Computed values

* WP2 (C2/m), neutral P vacancy (6-fold site), 36-atom cell, W-rich: HSE06 (remark: doubtful: it includes the strain energy of another functional's geometry) formation energy 2.17 eV
* BaAg2AlSe4 (I222), (001) surface, 12.0 Å film: PBEsol specific surface energy 0.35 J m⁻²
* SnPS3 (R-3), sheet, 1 layer: LDA electron effective mass m* 0.81 m0
* intermetallic FrPbBi (Imm2, no. 44): PBEsol (remark: doubtful: the gap is so narrow that the bands may be crossed or inverted) computed energy gap 0.06 eV
* titanium osmium ruthenium silicide TiOsRuSi (F-43m, no. 216): LDA νH 0.287
* ScVFe2 (P4/mmm), (110) surface, 10.3 Å film: WC (remark: doubtful: it includes the strain energy of another functional's geometry) specific surface energy 2.44 J m⁻²
* Sn2As2Se5 (P-3m1), Ga substituting for Sn, 1 in 8: HSE06 computed largest energy gap near the Fermi level 0.299 eV, computed HOMO-LUMO energy gap ΔEHL 0.000 eV
* copper sulfide CuS2 (R-3m, no. 166), (10-10) facet, 8.4 Å thin film: vdW-DF-C09 computed energy gap 0.00 eV [measured: bulk CuS2 (Pa-3): band gap = 0 eV (a metal, no gap)]